{"formula": "FeC4O4Br2", "sg": "C2, No. 5", "xc": "r²SCAN+U+rVV10", "V/N [Å³ per atom]": 18.2, "experimental value": "volume = 18.77 Å³/atom (120 K, diffraction)"}
{"formula": "Sc4AuC2", "sg": "Cmcm, No. 63", "xc": "DFT-r2SCAN", "V/N [Å³ per atom]": 16.6}
{"formula": "Au2SiTe4", "sg": "I-42m, No. 121", "xc": "r²SCAN+rVV10", "V/N [Å³ per atom]": 29.4}
{"formula": "ZrCo2Si2", "sg": "I4/mmm", "xc": "DFT-r2SCAN", "V/N [Å³ per atom]": 13.3}
{"formula": "Pt2Ge5", "sg": "C2/c, No. 15", "xc": "DFT-r2SCAN", "V/N [Å³ per atom]": 17.8}
{"formula": "Pd4AuSb", "sg": "C2/m, No. 12", "xc": "DFT-r2SCAN", "V/N [Å³ per atom]": 16.2}
{"formula": "K2Li2GeO4", "sg": "P-1, No. 2", "xc": "DFT-r2SCAN", "V/N [Å³ per atom]": 13.9}
{"formula": "Pd7Cu4Zn", "sg": "P-3m1, No. 164", "xc": "DFT-r2SCAN", "V/N [Å³ per atom]": 13.7}